According to PBEsol+D3(BJ)-ATM, CuPd₂Sn [#225] (on the lattice of HfPd2Sn) has an electronic density of states near the Fermi level (within about 0.2 eV) of 0.437 states/eV per atom and an average Fermi velocity of 8.238 10⁵ m/s.
According to DFT-HSE06, W₂NbC₂Si [#38] (remark: doubtful: it includes the strain energy of another functional's geometry) has a formation energy of -0.09 eV atom⁻¹.
At the DFT-HSE06 level, MoNb₅N₆ [#187] shows an electronic density of states near the Fermi level (within about 0.4 eV) of 0.199 states/eV per atom.
Measurements on unstrained ScAlCO (R-3m) find a volume of 11.55 Å³/atom (293 K, diffraction). According to PET-MAD-S 1.6 (machine-learned potential), ScAlCO [#186] (+1.6% uniaxial strain along [1-100]) has a cell volume per atom of 11.7 Å^3/atom.
At the PET-OMAD-S (machine-learned potential) level, BaSrIn2N2 [Imma] shows a B0 of 55 GPa.
According to r2SCAN+rVV10, YZrTaO₆ [#102] (on the lattice of ScZrTaO6) has a computed E_gap of 4.11 eV.
At the SevenNet-0 (machine-learned potential) level, Ga₅AlP₂As₄ [#146] shows a B0 of 67 GPa.
According to DFT (LDA), SrAg₂Te₂ [#164] has a mh* (harmonic average over directions) of 0.169 m0.